PET-OMAD-S (machine-learned potential) run on MoV2 (Fd-3m, no. 227) finished: cell volume per atom = 13.8 Å³ per atom
PET-OMat-S (machine-learned potential) run on SnGe6SeTe6 (Cm, no. 8) finished: B0 = 30 GPa
DFT-LDA run on V3Sb2Se3 (P-62m, no. 189), using the V3As2Se3 cell parameters finished: magnetic moment per atom = 0.38 Bohr magnetons per atom
GGA-PBEsol run on AgCo (P-6m2, no. 187), using the RhCo cell parameters (remark: doubtful) finished: DOS within ~0.2 eV of EF = 1.164 states/eV per atom, spin polarisation in the vicinity of the Fermi level = -73.43 %
PET-OMat-S (machine-learned potential) run on ordered BaZr0.5Ti0.5O3 (P4/mmm, no. 123), under biaxial strain of -2.4% in the (100) plane finished: cell volume per atom = 13.7 Å³ per atom
GGA-PBE run on ZnCdSn2O6 (R3) finished: E_f = -1.46 eV per atom
r²SCAN run on nickel monosilicide (NiSi) (F-43m, no. 216), at p = 12 GPa finished: cell volume per atom = 15.2 Å³ per atom; vs lab value: NiSi (Pnma) at ambient pressure: volume = 12.15 Å³/atom (diffraction)
optB86b-vdW run on Nb4CrCN4 (R3m, no. 160) finished: DOS within ~0.2 eV of EF = 0.435 states/eV per atom, spin polarisation in the vicinity of the Fermi level = -11.36 %, largest local magnetic moment (spin contribution) = 2.336 μB
WC run on SnPb2S3 (Immm, no. 71), under biaxial strain of +4.5% in the (001) plane finished: E_strain = 30.88 meV atom⁻¹, average in-plane stress (tensile positive) = 4.230 GPa
GW (G0W0@PBE) run on calcium dichloride (CaCl2) (Fm-3m, no. 225) finished: computed VBM–CBM gap = 7.55 eV; vs lab value: CaCl2 (Pnnm): band gap = 10.5 eV (single crystal, XPS and quantum yield)
optB86b-vdW run on Sn2AsBr (Amm2, no. 38), at p = 1.5 GPa (remark: doubtful) finished: DOS within ~0.2 eV of EF = 0.138 states/eV per atom
GGA-PBEsol run on hexagonal lanthanum oxysulphide (P-3m1, no. 164), under biaxial strain of +2.4% in the (10-10) plane finished: cell volume per atom = 19.7 Å³ per atom; vs lab value: unstrained La2O2S (P-3m1): volume = 19.70 Å³/atom (diffraction)
GGA-PBEsol run on WCrO6 (P4212), on the lattice of WMoO6 (remark: doubtful) finished: mean nearest-neighbour distance = 1.773 Å, mean Cr-site bond distance (CN = 5) = 1.810 Å
DFT-LDA run on SnTe2 (Fd-3m), +3% biaxial strain in the (001) plane, other dimensions held (remark: doubtful) finished: E_strain = 11.02 meV atom⁻¹
r²SCAN run on IrPtGe2 (Pmn21, no. 31), at p = 6 GPa finished: DOS within ~0.2 eV of EF = 0.133 states/eV per atom
WC run on LiBeAs (P4/nmm, no. 129), +1% [100] uniaxial strain finished: CBM effective mass = 0.30 m₀
SCAN run on YSc2N3 (P4/mmm) (remark: doubtful) finished: CBM effective mass = 0.22 m₀
GGA-PBE run on ZrCuP (P-62m, no. 189) (remark: doubtful) finished: DOS within ~0.2 eV of EF = 0.418 states/eV per atom
GGA-PBE run on LuAuSn (F-43m, no. 216) finished: cell volume per atom = 24.6 Å³ per atom; vs lab value: volume = 23.58 Å³/atom (diffraction)
LDA (VWN) run on ZnSnS2 (P4mm) (remark: doubtful) finished: DOS within ~0.2 eV of EF = 0.189 states/eV per atom
GGA-PBEsol run on Tl3SbTe3 (R3m, no. 160) finished: cell volume per atom = 33.3 Å³ per atom
SCAN run on CrAl5 (P6322, no. 182), under biaxial strain of -0.75% in the (0001) plane finished: DOS within ~0.4 eV of EF = 0.288 states/eV per atom
GGA-PBEsol run on Ba2CaNb3O9 (Cmmm, no. 65) finished: E_f = -2.91 eV per atom
rev-vdW-DF2 run on bismuth oxyselenide (Bi2O2Se) (R3m, no. 160) finished: E_f = -0.85 eV per atom; vs lab value: Bi2O2Se (I4/mmm): formation enthalpy = -437.7 kJ/mol, or -0.9072 eV/atom (298 K, temperature dependence of measured decomposition pressure)
PET-MAD-S 1.6 (machine-learned potential) run on KLiH2O2 (Amm2), at 6 GPa finished: cell volume per atom = 10.4 Å³ per atom
HSE06@PBE run on germanium(II) sulfide (GeS), atomically thin sheet, ε_biax = +0.5% in plane finished: CBM depth below vacuum = 2.91 eV
HSEsol run on Ba2InSbO6 (P4/mmm, no. 123) (remark: doubtful: the step to a band edge, which was taken from another method's bands, may not hold here) finished: computed smallest valence-to-conduction band gap at the same k-point = 2.533 eV
HSE run on ordered In0.25Al0.75As (Cm, no. 8), -2% [001] uniaxial strain finished: computed smallest valence-to-conduction band gap at the same k-point = 2.102 eV
GGA-PBE run on hafnium(IV) silicate (HfSiO4) (I-4, no. 82), using the GeSiO4 cell parameters finished: elastic constant C11 = 40.34 GPa, elastic constant C12 = 11.39 GPa, elastic constant C13 = 21.90 GPa, elastic constant C33 = 27.11 GPa, elastic constant C44 = -2.80 GPa
AM05 run on Mo2CoNiSi8 (P2/m, no. 10) finished: DOS within ~0.4 eV of EF = 0.342 states/eV per atom
PET-OMat-S (machine-learned potential) run on Cu3ZnSSe3 (Pm) finished: lowest zone-center optical phonon frequency (negative if imaginary) = 49.87 cm^-1
SevenNet-l3i5+D3(BJ) (machine-learned potential) run on Be2YN2Cl (P-6m2, no. 187) finished: lowest zone-center optical phonon frequency (negative if imaginary) = 45.87 cm^-1